Calculated properties

LiTaO3 (Cmcm), -3% biaxial strain in the (100) plane, other dimensions held by PET-OMAD-S (machine-learned potential) -> lowest ω_opt(Γ) (< 0 if imaginary) 66.88 1/cm
Bi2RuAlO6 (R-3) by MACE-MPA-0 (machine-learned potential) -> lowest ω_opt(Γ) (< 0 if imaginary) 87.29 1/cm
Ti3Co3GeSi2 (P-6) by PET-OMat-S (machine-learned potential) -> lowest ω_opt(Γ) (< 0 if imaginary) 65.97 1/cm
WMoS2Se2 (P-6m2), +2.4% biaxial strain in the (0001) plane by GFN1-xTB (tight binding) (remark: doubtful: it relaxed to a cell whose proportions differ from the given one's by over 8%) -> lowest ω_opt(Γ) (< 0 if imaginary) 22.31 1/cm
ordered Hg0.5Zn0.5S (P3m1) by PBEsol -> lowest ω_opt(Γ) (< 0 if imaginary) 40.95 1/cm
Al4N2AsSb (P-42m) by PET-OMAD-S (machine-learned potential) -> lowest ω_opt(Γ) (< 0 if imaginary) 108.4 1/cm
α-GeTe, under biaxial strain of +0.8% in the (11-20) plane by PBEsol -> lowest ω_opt(Γ) (< 0 if imaginary) 77.88 1/cm
h-ScN (P6_3/mmc) by PBEsol -> lowest ω_opt(Γ) (< 0 if imaginary) 244.2 1/cm
ordered InP0.75As0.25 (Amm2) by PBE+D3(BJ) -> lowest ω_opt(Γ) (< 0 if imaginary) 45.22 1/cm
CoRuV4 (P4/mmm) by SevenNet-0 (machine-learned potential) -> lowest ω_opt(Γ) (< 0 if imaginary) 26.83 1/cm
IrCu (P-6m2), +2.25% biaxial strain in the (0001) plane by PET-OMat-S (machine-learned potential) -> lowest ω_opt(Γ) (< 0 if imaginary) 90.62 1/cm
L12 Pd3Au (Pm-3m), under biaxial strain of +2% in the (110) plane by PBE -> lowest ω_opt(Γ) (< 0 if imaginary) 107.5 1/cm
ordered Sc0.4In0.4Ga0.2N (R3m) by LDA -> lowest ω_opt(Γ) (< 0 if imaginary) 79.72 1/cm
Y2Te2S (R-3m) by MACE-MPA-0+D3(BJ) (machine-learned potential) -> lowest ω_opt(Γ) (< 0 if imaginary) 51.14 1/cm
In2GaP3 (Imm2), -2.4% uniaxial strain parallel to [001] by PET-OMat-S (machine-learned potential) -> lowest ω_opt(Γ) (< 0 if imaginary) 67.41 1/cm
Ge3Si3N8 (R3) by PET-MAD-S 1.6 (machine-learned potential) -> lowest ω_opt(Γ) (< 0 if imaginary) 177.2 1/cm
marcasite-type FeP2 (Pnnm), +4.5% biaxial strain in the (001) plane by MACE-MPA-0 (machine-learned potential) -> lowest ω_opt(Γ) (< 0 if imaginary) 180.4 1/cm
GaAl2Sb3 (Imm2) by PET-OMat-S (machine-learned potential) -> lowest ω_opt(Γ) (< 0 if imaginary) 62.13 1/cm
CsHgMoS4 (F-43m) by PET-OMat-S (machine-learned potential) -> lowest ω_opt(Γ) (< 0 if imaginary) -88.16 1/cm
WRu (P4/mmm) by r²SCAN -> lowest ω_opt(Γ) (< 0 if imaginary) 141.7 1/cm
YF3 (P-3m1), at 12 GPa by PBEsol -> lowest ω_opt(Γ) (< 0 if imaginary) 132.0 1/cm, average ε_∞ 2.505, long-wavelength index of refraction (isotropic average) 1.583, birefringence (n_e − n_o) 0.016 [measured: YF3 (Pnma) at ambient pressure: electronic permittivity = 2.289 (along a, 295 K, polarized infrared reflectance), refractive index = 1.46 (at 2500 nm)]
beta-quartz GeO2 by CHGNet 0.3.0 (machine-learned potential) -> lowest ω_opt(Γ) (< 0 if imaginary) -76.20 1/cm
GaSbSe2Te, sheet, +3% biaxial strain in its plane by PET-MAD-S 1.6 (machine-learned potential) -> lowest ω_opt(Γ) (< 0 if imaginary) -27.09 1/cm
CoPdGeSi (Pmn2_1) by SevenNet-0 (machine-learned potential) (remark: doubtful: it relaxed to a cell whose proportions differ from the given one's by over 8%) -> lowest ω_opt(Γ) (< 0 if imaginary) 79.20 1/cm